rutile titanium(IV) oxide (P4_2/mnm, No. 136), ε_biax = -1% in the (001) plane by DFT (r2SCAN) (remark: without LO-TO splitting) => highest Γ-point phonon frequency 831 cm^-1; vs expt.: unstrained TiO2 (rutile, P42/mnm): highest zone-centre phonon = 826 cm⁻¹ (Raman)
WP (P-6m2) by DFT (r2SCAN) (remark: without LO-TO splitting) => highest Γ-point phonon frequency 404 cm^-1
Hg3PSb (Pmm2, No. 25) by PET-MAD-S 1.6 (machine-learned potential) (remark: without LO-TO splitting) => highest Γ-point phonon frequency 196 cm^-1
PtRh2Ni3Al6 intermetallic (Pmm2, No. 25) by SevenNet-0 (machine-learned potential) (remark: doubtful: it relaxed to a cell whose proportions differ from the given one's by over 8%; without LO-TO splitting) => highest Γ-point phonon frequency 375 cm^-1
ordered In0.5Ga0.5N (R3m, No. 160) by WC (remark: without LO-TO splitting) => highest Γ-point phonon frequency 634 cm^-1
CsCl-type TiRu, at 6 GPa by DFT (LDA) (remark: without LO-TO splitting) => highest Γ-point phonon frequency 246 cm^-1
ordered In0.5Ga0.5S0.5Se0.5 (P-6m2, No. 187), [1-100] axis strained uniaxially by -2% by PBE+D3(BJ) (remark: without LO-TO splitting) => highest Γ-point phonon frequency 323 cm^-1
YHg (Pm-3m) by DFT (r2SCAN) (remark: without LO-TO splitting) => highest Γ-point phonon frequency 98 cm^-1